Simulation summary

1. β-Sn, -1% axial strain in the [001] direction: HSE06 hybrid DFT volume per atom 27.2 Å^3/atom; vs experimental value: unstrained Sn (I41/amd): volume 27.06 Å³/atom (298 K, diffraction)
2. WMoS4 [P-6m2], -2% uniaxial strain along [11-20]: rev-vdW-DF2 strain energy 5.215 meV atom⁻¹, longitudinal stress in uniaxial tension (+) or compression (−) -4.732 GPa